Compound & Symmetry & System & Theory & Volume [Å³ per atom] & measured \\
\hline
AlBN$_{2}$ & P3m1, No. 156 & (0001) biaxial strain, ε = +0.5% & PET-MAD-S 1.6 (machine-learned potential) & 8.3 & - \\
vacancy-ordered double perovskite cesium hafnium bromide & Fm$\bar{3}$m, No. 225 & - & TM & 34.3 & - \\
NaCl-type strontia & - & +0.5% axial strain in the [110] direction & DFT (r2SCAN) & 17.3 & unstrained SrO (Fm-3m): volume = 17.01 Å³/atom (diffraction) \\
Ba$_{2}$AgO$_{2}$Cl & R$\bar{3}$m, No. 166 & - & PET-MAD-S 1.6 (machine-learned potential) & 26.1 & - \\
ordered In$_{0.25}$Al$_{0.75}$Sb$_{0.5}$P$_{0.5}$ & P3m1, No. 156 & - & PET-OMat-S (machine-learned potential) & 26.7 & - \\
BaAg$_{2}$Se$_{2}$ & I4/mmm, No. 139 & - & WC & 24.0 & - \\
BaRu2P2 & Fmmm & - & DFT-PBEsol & 19.2 & - \\
CaPdRhP$_{2}$ & I$\bar{4}$m2, No. 119 & - & hybrid DFT (HSE06) & 15.9 & - \\